hybrid DFT (HSE06) run on CoOBr in Pmmn finished: computed minimum direct band gap = 2.353 eV
DFT (r2SCAN) run on HfMnIrSn in F-43m finished: computed minimum direct band gap = 0.663 eV
hybrid DFT (HSE06) run on Sr3Al3Si2SbO14 in P321, -1.5% (0001) biaxial strain finished: computed minimum direct band gap = 6.166 eV, strain energy = 3.697 meV per atom, average of the two in-plane principal stresses (tension taken as positive) = -2.909 GPa
hybrid DFT (HSE06) run on chalcopyrite copper thiogallate finished: computed minimum direct band gap = 2.195 eV [lab value: band gap 2.4 eV (chalcopyrite, 300 K)]
HSE06+D3 run on V2O5 in P-1 finished: computed minimum direct band gap = 3.925 eV, directionally averaged hole effective mass (harmonic mean) = 2.363 m_0 [lab value: V2O5 (Pmmn): smallest direct gap 2.3 eV (powder, diffuse reflectance)]
PBE0-1/3 run on Au2Mo2O7 in P-1, in the Ag2Mo2O7 lattice (remark: doubtful: a control may not isolate what it is meant to, or may not be quite as described) finished: computed minimum direct band gap = 3.902 eV
hybrid DFT (HSE06) run on NiPt3O8 in P-3m1, +0.75% biaxial strain in the (0001) plane finished: computed minimum direct band gap = 2.103 eV
hybrid DFT (HSE06) run on Mg3BeN2O in P4/mmm finished: computed minimum direct band gap = 2.553 eV, Voigt–Reuss–Hill shear modulus = 75.25 GPa, VRH-averaged elastic modulus E = 190.9 GPa, stiffness matrix element C11 = 301.4 GPa, stiffness matrix element C12 = 23.15 GPa, stiffness matrix element C13 = 64.15 GPa
DD-PBE0 run on Sr2MgH6 in P-3m1, +2% strain along [11-20], no Poisson relaxation finished: computed minimum direct band gap = 4.427 eV
hybrid DFT (HSE06) run on Mg2Sn3O8 in C2/m finished: computed minimum direct band gap = 4.448 eV
hybrid DFT (HSE06) run on Mg2Sc2O5 in P63/mmc finished: computed minimum direct band gap = 5.166 eV, directionally averaged hole effective mass (harmonic mean) = 1.543 m_0
hybrid DFT (HSE06) run on Ge2SeTe in Pmn21, -1.2% biaxial strain in the (010) plane finished: computed minimum direct band gap = 0.960 eV